Simulation summary

formula, symmetry, system, functional, remark, result, experimental value
L12 TiRh3, -, -, DFT-PBEsol, -, cell volume per atom 13.7 Å^3/atom, volume 13.96 Å³/atom (diffraction)
Ag2PdO2 (010) surface, Immm, 9.1 Å film, DFT (r2SCAN), -, surface energy 0.94 J m⁻², -
Ru3Ga (0001) surface, P6_3/mmc, 6.5 Å film, LDA (VWN), -, electronic density of states near the Fermi level (within about 0.2 eV) 1.267 states/eV per atom, -
rutile VO2, P42/mnm, "(100) surface, 9.2 Å film", DFT-PBE, -, work function Φ 5.75 eV, VO2 (P21/c): work function 4.81 eV
ScInAlN3, P3m1, "(11-20) surface, 7.8 Å film", revPBE, -, VBM depth below vacuum 3.71 eV, -
Mg2Zn2H5F3, Cm, -, RPBE, doubtful: it includes the strain energy of another functional's geometry, ΔE_mix vs. P-421m MgZnF4 and P-421m MgZnH4 0.284 meV per atom, -
MgAlInTiN4, P3m1, "neutral V_N center (next to 1 Al, 1 In and 3 Mg), 32-atom cell, from the pure elements", DFT-PBE, doubtful: it includes the strain energy of another functional's geometry, E_f 1.79 eV, -
NaKCl2 (11-20) surface, R-3m, 6.4 Å film, HSE06@PBE, -, calculated Eg^dir 5.369 eV, -
ε-AuSn2, -, "In_Sn center (site 1 of 2), 1 in 16", vdW-DF-cx, doubtful: it includes the strain energy of another functional's geometry, substitution energy E_sub 0.12 eV, -
Hf3Zr2N5, R-3m, -, rev-vdW-DF2, -, electronic density of states near the Fermi level (within about 0.4 eV) 0.315 states/eV per atom, -
rock-salt TiN (001) surface, -, 8.5 Å film, DFT-PBE, -, average nearest-neighbor distance 2.045 Å; geometric slab thickness excluding atomic radii 6.455 Å; shortest interatomic distance 1.968 Å, -
CuPt-ordered GaAlAs2, R3m, "Si substituting for Ga, 1 in 7", SCAN, doubtful: it includes the strain energy of another functional's geometry, substitution energy E_sub 1.66 eV, -
Ba2SrCdGe4Si, Cm, -, DFT-PBEsol, -, calculated occupied-unoccupied gap 0.000 eV, -
CuAs2 (100) surface, Pnnm, 9.5 Å film, PW91, -, electronic density of states near the Fermi level (within about 0.2 eV) 0.371 states/eV per atom, -
Ga3AsSb2 (11-20) surface, P3m1, 4.2 Å film, DFT-PBEsol, -, electron affinity χ 3.88 eV, -
wurtzite GaN, P63mc, "(10-10) surface, 8.4 Å film", PW91, -, VBM depth below vacuum 5.75 eV, GaN (P63mc): ionisation energy 7.5 eV (p-type; sum of electron affinity and band gap)
Cd3Se2Te, P3m1, -, bond-order (force field), -, cell volume per atom 29.5 Å^3/atom, -
NiSi2, Fm-3m, "(110) surface, 9.5 Å film", DFT-PBE, -, work function Φ 4.67 eV, NiSi2 (Fm-3m): work function 5.03 eV
ScYAlN3, P3m1, "Cd substituting for Y, 1 in 4", DFT (LDA), -, calculated largest spacing between adjacent energy levels near the Fermi level 0.702 eV; calculated occupied-unoccupied gap 0.000 eV, -
PtSeTe, P3m1, "Cl_Te center, 1 in 9", PET-MAD-S 1.6 (machine-learned potential), doubtful: it includes the strain energy of another functional's geometry, substitution energy E_sub 0.33 eV, -
InTe, R3m, "2D sheet, 1 layer", PBE+D3, doubtful, electron affinity χ 4.04 eV, -
InGaP2, Pmn21, "(110) surface, 10.7 Å film", DFT (r2SCAN), -, electron affinity χ 3.22 eV, -
CoNiSi2As2, R3m, -, PET-OMat-S (machine-learned potential), doubtful: it relaxed to a cell whose proportions differ from the given one's by over 8%, heat of formation -0.17 eV per atom, -
MoSeS, P-3m1, "2D sheet, 4 layers", PBE+D3(BJ), -, average nearest-neighbor distance 2.446 Å; geometric thickness (center to center of the outermost atoms) 22.02 Å; average interlayer spacing 6.277 Å, -